Calculated properties

* MgO (magnesium oxide) [Fm-3m, No. 225]: vdW-DF-cx C33 287 GPa, C44 145 GPa, C66 145 GPa; vs observed: C44 156.13 GPa (single crystal, 298 K)
* otavite (cadmium carbonate): HSEsol shear modulus (isotropic average) 38.1 GPa, E_iso 103 GPa, isotropic Poisson's ratio 0.346, C11 203 GPa, C12 105 GPa, C13 84.2 GPa
* haydeeite (Cu₃Mg(OH)₆Cl₂): vdW-DF-cx spin moment per Cu atom 0.63 μ_B
* InF₃ (indium fluoride) [R-3c, No. 167]: RPBE average volume per atom 17.6 Å^3/atom; vs observed: volume 15.19 Å³/atom (diffraction)
* rock-salt strontium oxide: DFT-HSE06 (remark: without LO-TO splitting) maximum zone-center phonon frequency (no LO-TO splitting) 207 1/cm; vs observed: highest zone-centre phonon 224 cm⁻¹
* Cr₂SiO₄ (chromium(II) orthosilicate) [Fddd, No. 70]: optB86b-vdW formation energy per atom -2.08 eV per atom
* Bi7O5F11 [C2]: MS2 formation energy per atom -1.99 eV per atom
* Tl₂TeBr₆ [P4/mnc, No. 128]: r2SCAN, corrected for spin-orbit coupling calculated direct gap E_g^dir 2.24 eV; vs observed: optical gap 2.06 eV (optical)